Simulation summary

MoO2Cl2 (Cmc2_1) by r²SCAN+rVV10 -> cell volume per atom 20.4 Å3/atom
KBi intermetallic (P2_1/c) by r²SCAN+rVV10 -> crystallographic density D_x 5.15 g/cm³, cohesive energy 2.21 eV per atom
rubidium thallium sulfide RbTlS (P2_1/m) by GGA-PBE -> calculated VBM–CBM gap 1.45 eV
MnPoO3 (Pnma) by r²SCAN+U -> ΔH_f -1.52 eV per atom
cesium potassium manganese fluoride Cs2KMnF6 (I4/mmm) by r²SCAN+U -> crystallographic density D_x 4.26 g/cm³, energy above the lowest-energy combination of other phases -27 meV per atom [experimental value: density = 4.25 g/cm³ (powder, X-ray diffraction)]
platinum sulfide PtS (P4_2/mmc) by HSE06 with spin-orbit coupling -> HSE06 direct–fundamental gap difference including SOC 0.21 eV, E_g(HSE06) − E_g(HSE06+SOC) 0.18 eV
K2TaTlPo4 (I-42m) by r²SCAN+rVV10 -> cell volume per atom 38.8 Å3/atom
Ra2LuNbO6 (P63mc) by r²SCAN -> cell volume per atom 16.4 Å3/atom
lanthanum ruthenium boride LaRu4B4 (P4_2/n) by r²SCAN -> B-p PDOS at E_F 0.098 per eV per atom of any kind
LuBr2Cl (C2/m) by HSE06+D3 -> ΔH_f -2.19 eV per atom
potassium gold bromide KAuBr2 (Pa-3) by r²SCAN -> total magnetic moment per atom 0.00 μB/atom
TlWSe2Br (Pca2_1) by r²SCAN+rVV10 -> cell volume per atom 25.1 Å3/atom
FeBe3 (Pm-3m) by r²SCAN -> cell volume per atom 8.5 Å3/atom
VAu3 (Pm-3m) by r²SCAN -> maximum local magnetic moment 2.72 μ_B, saturation magnetisation μ_0M_s 0.00 T, spin polarization ratio at the Fermi energy (absolute value) 0.0 %, min(E_non-FM) − E_FM -38 meV per magnetic atom
Rb2HgBr4 (P21/m) by r²SCAN+rVV10 -> modulus of rigidity 4 GPa, modulus of elasticity in tension 10 GPa
KAlSi2S6 (P1) by G0W0 with the Bethe-Salpeter equation (from r²SCAN) -> G0W0-BSE energy of the first direct exciton 4.62 eV, calculated exciton binding energy E_b accounted for in the optical band gap 0.47 eV
GdIr2Sn intermetallic (Fm-3m) by GGA-PBE -> total magnetic moment per atom 1.57 μB/atom
Y3V2N6 (I4/mmm) by r²SCAN -> total magnetic moment per atom 0.00 μB/atom
MnSO4 (I-42m), double counting: following, kelvin: 600 by PBEsol+DMFT at 600 K, paramagnetic -> DMFT gap in the paramagnetic phase 6.3 eV, largest long-lived local moment along one axis in paramagnetic DMFT 4.9 μ_B, highest DMFT-calculated instantaneous local moment along the quantization axis 4.91 μ_B
ordered Na0.5Li0.5Si (C2/c) by r²SCAN -> calculated VBM–CBM gap 0.73 eV
tetragonal BiOI (P4/nmm) by r²SCAN+rVV10 -> ΔH_f -1.10 eV per atom
CoFeF6 (C2/m) by r²SCAN+U -> ΔH_f -2.38 eV per atom
copper oxide Cu2O3 (R-3c) by GGA-PBE -> ΔH_f -0.35 eV per atom
lithium oxide LiO2 (Pnma) by r²SCAN -> crystallographic density D_x 2.39 g/cm³, energy above the lowest-energy combination of other phases 50 meV per atom, cohesive energy 3.40 eV per atom, density of states at the Fermi energy 0.29 per eV per atom
GdBi2O4I (P4/mmm) by r²SCAN -> ΔH_f -2.06 eV per atom
gadolinium tantalum iridium antimonide GdTaIr2Sb2 (I-42d) by r²SCAN -> total magnetic moment per atom 0.00 μB/atom
Na4FeOF4 (P2_1/m) by r²SCAN+U -> maximum local magnetic moment 3.32 μ_B, saturation magnetisation μ_0M_s 0.00 T, min(E_non-FM) − E_FM -32 meV per magnetic atom
CaCu5-type SrPt5 by r²SCAN -> cell volume per atom 18.7 Å3/atom [experimental value: volume = 18.35 Å³/atom (diffraction)]
TiAs2Se5 (C2) by vdW-DF-cx -> total magnetic moment per atom 0.00 μB/atom
potassium gold fluoride KAuF4 (Cc) by r²SCAN -> total magnetic moment per atom 0.00 μB/atom
rubidium barium gadolinium hydride RbBaGdH6 (Cc) by r²SCAN -> total magnetic moment per atom 0.00 μB/atom
magnesium iron titanium oxide Mg3Fe3Ti2O12 (P1) by r²SCAN (remark: the magnetic order is undecided) -> maximum local magnetic moment 3.77 μ_B, saturation magnetisation μ_0M_s 0.00 T